Computed values

1. BCoO3 (R-3c, rhombohedral): r²SCAN volume 8 Å³ per atom
2. As2Ga2Zn (P-3m1, trigonal): r2SCAN+rVV10 density 5.52 g/cm³, energy above competing phases 40 meV/atom, cohesive energy 3.09 eV/atom, states at Fermi level 0.10 per eV per atom
3. Ba2AsI (R-3m): r²SCAN energy of formation -1.8 eV per atom
4. GeMnPd (Pnma, orthorhombic): LDA, by the generalised Bloch theorem period of the spin spiral, by the generalised Bloch theorem 23 Å
5. AuCu2Pd6 (P42/mnm, tetragonal): r²SCAN density 12.23 g/cm³, energy above competing phases 12 meV/atom, cohesive energy 4.05 eV/atom, states at Fermi level 0.82 per eV per atom
6. GeIr2O6 (Pnnm, orthorhombic): r²SCAN volume 10 Å³ per atom
7. MgN4WZr (Pnma, orthorhombic), spin-restricted: r²SCAN density 6.33 g/cm³, cohesive energy 5.92 eV/atom
8. LiPtSn (P63/mmc, hexagonal): the relaxation of a second structure type (r2SCAN) theoretical change of the functional's gap to the half-Heusler form 0.00 eV, change of volume to the half-Heusler form 12.2 %
9. Cu2O4Zn (I41/amd, tetragonal): r2SCAN+U net moment 0.0 μB per atom
10. O5Pt2W (C2/m, monoclinic): r²SCAN energy of formation -1.2 eV per atom
11. MnTe2Zr6 (P-62m, hexagonal), j: 1.0, double counting: fixed, bands: r2scan, kelvin: 600: r2SCAN+DMFT at 600 K with J = 1 eV and a fixed double counting, paramagnetic paramagnet's gap by DMFT 0.0 eV, largest instantaneous local moment along one axis by DMFT 2.54 μB
12. N2O7Ru (C2/m, monoclinic): r2SCAN+rVV10 net moment 0.0 μB per atom
13. B6LiNa5O12 (P1, triclinic), (112)-oriented surface: r²SCAN (remark: perhaps lowered by a distortion) surface energy 0.6 J/m²
14. FLuO3Zr (Pc, monoclinic): r²SCAN shear modulus 72.3 GPa, Young's modulus 189 GPa
15. MnO4Ru8Ti3Zr12 (R-3m, rhombohedral): r²SCAN energy of formation -1.2 eV per atom
16. MgMnTe2 (P3m1): r2SCAN+rVV10 gain of the lowest order found, collinear or not, over the try's own 7.7 meV per magnetic atom, gain of a non-collinear order with the crystal held 6.8 meV per magnetic atom, angle between the nearest spins that lie on no one line 120 °, gain of a non-collinear order over the lowest collinear one 6.5 meV per magnetic atom, gain of a non-coplanar order over the lowest flat or collinear one 0.0 meV per magnetic atom, lead of the lowest order, collinear or not, over parallel spins 69 meV per magnetic atom
17. GeO7V2 (P21/c, monoclinic): r2SCAN+rVV10 volume 15 Å³ per atom
18. CaFe2O4 (R-3m, rhombohedral): r²SCAN net moment 0.0 μB per atom
19. NaFe4N4 (I4/m), (100) surface: r²SCAN work function 4.7 eV
20. eta-CCr3Nb3: r²SCAN density 7.81 g/cm³, energy above competing phases 139 meV/atom, cohesive energy 5.45 eV/atom, states at Fermi level 0.19 per eV per atom
21. Au2IrSe6W (P21, monoclinic): r2SCAN+rVV10 density 8.99 g/cm³, energy above competing phases 131 meV/atom, cohesive energy 4.21 eV/atom
22. NiCr2ZrO6 (Ibca): r2SCAN+U net moment 0.4 μB per atom
23. B48LiMn3ScSi8 (Pm, monoclinic), double counting: fixed, kelvin: 600: r2SCAN+DMFT at 600 K with a fixed double counting magnetic ions' share of the states at the poorer edge of the gap by DMFT, taken as 0 if there is no gap or a wide band sets it 0.00 %
24. L10 IrTa: r2SCAN+rVV10 volume 16 Å³ per atom [observed: IrTa (Pmma): volume = 15.47 Å³/atom (diffraction)]
25. Co3NaO12Ru4 (Im-3, cubic): r²SCAN volume 10 Å³ per atom
26. LiSmO2 (Pnma): r2SCANh (remark: 4f moments left out) net moment 0.0 μB per atom
27. Ca3NbO5 (P21/c, monoclinic): PET-MAD, harmonic, on a structure that the potential relaxed and DFT didn't lowest optical phonon at Γ (negative if imaginary) by a learned potential 48 cm⁻¹, highest phonon at Γ without the LO shift by a learned potential 676 cm⁻¹, lowest phonon among the waves that double the cell (negative if imaginary) by a learned potential 32 cm⁻¹, most imaginary phonon (negative, or 0 if there is none) by a learned potential 0 cm⁻¹, top of the phonon spectrum by a learned potential 676 cm⁻¹, mean phonon frequency by a learned potential 320 cm⁻¹
28. LiBiO2 (P4mm): HSE theoretical least direct gap 2.56 eV
29. CuFeNiS4 (C2/m, monoclinic): r2SCAN+rVV10 largest atomic moment 3.31 μB, magnetisation 0.01 T, size of the spin polarisation at Fermi level 18 %, lead of parallel spins over the best other order -82.9 meV per magnetic atom
30. B4MgMn (Pbam, orthorhombic), double counting: fixed, bands: r2scan, kelvin: 600: r2SCAN+DMFT at 600 K with a fixed double counting magnetic ions' share of the states at the poorer edge of the gap by DMFT, taken as 0 if there is no gap or a wide band sets it 0.00 %
31. K2TeSe3 (P21/c): r2SCAN+rVV10 net moment 0.0 μB per atom
32. Ge2O6Si (P42/mnm, tetragonal): HSE net moment 0.0 μB per atom